DFT results

We ran LDA on tetragonal Au5NiP (P4/mmm) and found that its ΔHf is 0.2 eV atom⁻¹.
When triclinic BaAg2HfTeS2Se (P1) is calculated with GGA-PBEsol, the unit-cell parameter a is 6.476 angstrom, the lattice parameter b is 6.514 angstrom, the lattice parameter c is 6.543 angstrom, the density ρ is 6.244 g/cm^3 and the average nearest-neighbor distance ⟨dNN⟩ is 2.589 angstrom.
When orthorhombic TiCo6Si5 (Cmmm) is calculated with HSEsol, the average volume per atom is 11 Å^3/atom.
We ran SevenNet-l3i5 (machine-learned potential) on trigonal Au7Ag2 (P-31m) and found that its bulk modulus is 124 GPa.
We ran GGA-PBEsol on hexagonal ZrSe (P63/mmc) and found that its ΔHf is -1.4 eV atom⁻¹.
When rhombohedral CsReF6 (R-3) is calculated with rMGGAC, the magnetic moment per atom is 0.2 μB per atom.
When trigonal Ca3SrTa2O9 (P-3m1) is calculated with GGA-PBEsol, the me* is 0.60 m_0.
We ran r²SCAN on monoclinic Nb3Ta7 (C2/m) and found that its Ta-site bond length averaged over the 8 nearest neighbours is 2.864 angstrom.
We ran GGA-PBEsol on Sr4Li3AgTe4F4 (I-42m) (-2% uniaxial strain along [110]) (remark: doubtful) and found that its mh* (harmonic average over directions) is 0.508 m_0.
We ran BEEF-vdW on trigonal BaLuP2O8 (P-3m1) and found that its average volume per atom is 16 Å^3/atom.
When SnGeSeTe (R3m) is calculated with HSE, the computed minimum vertical band gap is 0.555 eV.
We ran SG4 on Li5HF4 (R-3m) (+1.5% biaxial strain in the (0001) plane) and found that its me* is 0.73 m_0.
We ran PBEsol+D3 on orthorhombic Na2CdPb (Cmcm) (remark: doubtful: it includes the strain energy of another functional's geometry) and found that its ΔHf is -0.2 eV atom⁻¹.
We ran r²SCAN on orthorhombic Sr3SiH2 (Cmcm) and found that its ΔHf is -0.5 eV atom⁻¹.
When hexagonal MoFe5 (P-62m) is calculated with TM (remark: doubtful), the ΔHf is 0.2 eV atom⁻¹.
When TiAg (P4/mmm) is measured, the volume is 17.17 Å³/atom (diffraction). We ran HSE on B11 TiAg (P4/nmm) and found that its average volume per atom is 17 Å^3/atom.
We ran SevenNet-l3i5 (machine-learned potential) on tetragonal Ta3Mo2Rh (P4/mmm) and found that its ΔHf is -0.3 eV atom⁻¹.
When rhombohedral Bi2Sb2Se3 (R-3m) (in the Bi2Sb2S3 lattice) is calculated with r2SCAN+D3(BJ), the computed band gap is 0.0 eV.
When monoclinic silane (C2/c) (pressure: 2 GPa) is calculated with r2SCAN0 (remark: doubtful: the result may owe much to the strain of another method's geometry), the median of the energy distribution of optical transitions is 10.96 eV.
When CaBi2S4 (R-3m) is calculated with rev-vdW-DF2, the computed band gap is 1.1 eV.
When tetragonal Co2WSi3 (P-4m2) (+1.6% (001) biaxial strain) is calculated with r²SCAN, the computed minimum vertical band gap is 0.617 eV.
When orthorhombic Nb3Cu (Cmmm) (in the V3Cu lattice) is calculated with AM05, the N(E) within ~0.2 eV of EF is 0.479 states/eV per atom and the average vF is 6.148 10⁵ m/s.
When ReNiSn (P-43m) is calculated with r²SCAN, the density ρ is 11.99 g/cm^3, the average nearest-neighbor distance ⟨dNN⟩ is 2.522 angstrom and the unit-cell parameter a is 5.862 angstrom.
As measured, Rh (Fm-3m) has a volume of 13.75 Å³/atom (diffraction). We ran r²SCAN on rhombohedral rhodium (R-3m) and found that its average volume per atom is 14 Å^3/atom.
When CrPd8 (I4/mmm) (spins ferromagnetic) is calculated with GGA-PBEsol, the speed of sound (shear waves, polycrystal) is 2.362 km s⁻¹ and the Debye temperature derived from elastic moduli is 325.7 K.
We ran LDA on rhombohedral Al3S2 (R-3m) and found that its average volume per atom is 16 Å^3/atom.
We ran SevenNet-l3i5 (machine-learned potential) on In3GaN2As2 (Cm) and found that its bulk modulus is 71 GPa.
We ran r2SCAN+D3(BJ) on orthorhombic C6H11NO2 (Pna21) (pressure: 6 GPa) and found that its computed minimum vertical band gap is 5.066 eV.
When NaCdF3 (Pm-3m) is calculated with MS-B86bl, the average volume per atom is 18 Å^3/atom.
When tetragonal YBiO4 (I41/amd) is calculated with GGA-PBEsol, the ΔHf is -1.9 eV atom⁻¹.
We ran r²SCAN on tetragonal Ba5In (P4/mmm) and found that its average volume per atom is 57 Å^3/atom.
When trigonal HfMn3Ga8 (P3m1) (pressure: 6 GPa) is calculated with r²SCAN, the magnetic moment per atom is 0.9 μB per atom.